Simulation summary

Compound & Space group & Case & Functional & Calculated band gap [eV] & lab value \\
\hline
monoclinic Pt$_{4}$Si$_{3}$Ge & #6 & uniaxial strain ε = -3% along [001] & HISS+SOC & 0.0 & - \\
monoclinic LuAlBr$_{6}$ & #5 & - & r2SCAN0 & 5.8 & - \\
orthorhombic Sr$_{2}$GeO$_{4}$ & #40 & - & PBEsol+D3(BJ) & 3.3 & - \\
trigonal Rb$_{2}$SnCl$_{6}$ & #164 & - & evGW0@r2SCAN & 5.7 & Rb2SnCl6 (Fm-3m): optical gap 4.42 eV (powder, diffuse reflectance) \\
rhombohedral Sr$_{2}$SI$_{2}$ & #166 & - & r2SCAN+D3(BJ) & 3.4 & - \\
rhombohedral LaPdGaSi & #160 & - & DFT (PBEsol) & 0.0 & - \\
tetragonal Al$_{4}$C$_{2}$SSe & #82 & sheared by +3.6% between the [100] and [001] axes & HSE06 hybrid DFT & 2.2 & - \\
orthorhombic SrPb$_{3}$S$_{4}$ & #65 & - & r2SCAN meta-GGA & 1.1 & - \\
CdCN2 & R-3m & +3% biaxial strain in the (11-20) plane & mBJ & 3.6 & - \\
orthorhombic MgNi$_{2}$P$_{2}$ & #69 & - & r2SCAN meta-GGA & 0.0 & - \\
trigonal Sr$_{2}$CN$_{2}$F$_{2}$ & #164 & uniaxial strain ε = +1% along [1$\bar{1}$00] & HSE06 hybrid DFT & 4.9 & - \\
trigonal As$_{2}$O$_{3}$ & #159 & P = 10 GPa & HSE06 hybrid DFT & 3.5 & As2O3 (phase not stated) at ambient pressure: band gap 4.0 eV \\
monoclinic HfTi$_{2}$GeO$_{8}$ & #12 & - & DFT (PBEsol) & 1.8 & - \\
tetragonal PtS & - & uniaxial ε_[100] = +2%, ε$_{⊥}$ = 0 & GW (G0W0 from r2SCAN) & 1.3 & unstrained PtS (P42/mmc): optical gap 0.8 eV (298 K) \\
tetragonal Ta$_{6}$WPt & #139 & - & HSE06 hybrid DFT & 0.0 & - \\
rhombohedral InBNAs & #160 & - & HSE12s & 0.0 & - \\
hexagonal TaNi$_{2}$ & #191 & in the MoNi$_{2}$ lattice & rMS-RPBEl & 0.0 & - \\
tetragonal Y$_{2}$O$_{2}$Te & #139 & P = 2.5 GPa & HSE06 hybrid DFT & 1.7 & - \\
monoclinic Mo$_{3}$WO$_{12}$ & #8 & under biaxial strain of +2.4% in the (001) plane, other dimensions fixed & HISS & 3.4 & - \\
Ni2Ag3 & R-3m & - & r2SCAN meta-GGA & 0.0 & - \\
BaZnSbH & P3m1 & - & DSH & 1.7 & - \\
trigonal In$_{2}$PAs & #156 & - & HSE06 hybrid DFT & 0.6 & - \\
RbNbS2 & P-6m2 & on the lattice of KNbS2 & GW (G0W0 from HSE06) & 1.3 & - \\
WMoSi2C4 & P3m1 & - & optB88-vdW & 0.0 & - \\
trigonal HfNbVN$_{3}$ & #149 & - & DFT-LDA & 0.0 & - \\
RbI2 & C2/m & on the lattice of CsI2 & HSE06 hybrid DFT & 2.9 & - \\
Lu4Cu4O4SSe3 & P4mm & on the lattice of La4Cu4O4SSe3 & DD-RSH-CAM+SOC & 2.1 & - \\
cubic Li$_{2}$AgSn & #216 & - & HSE06 hybrid DFT & 0.0 & - \\
cubic Mg$_{4}$SSe$_{3}$ & #221 & uniaxial strain ε = -1.6% along [110] & HSE06 hybrid DFT & 2.7 & - \\
La2PdNiSb2 & P-6m2 & - & HSE06 hybrid DFT & 0.0 & - \\
tetragonal Sc$_{2}$NbAlC & #123 & - & HSE06 hybrid DFT & 0.0 & - \\
tetragonal Ga$_{5}$SbAs$_{4}$ & #82 & - & DFT-LDA & 0.3 & - \\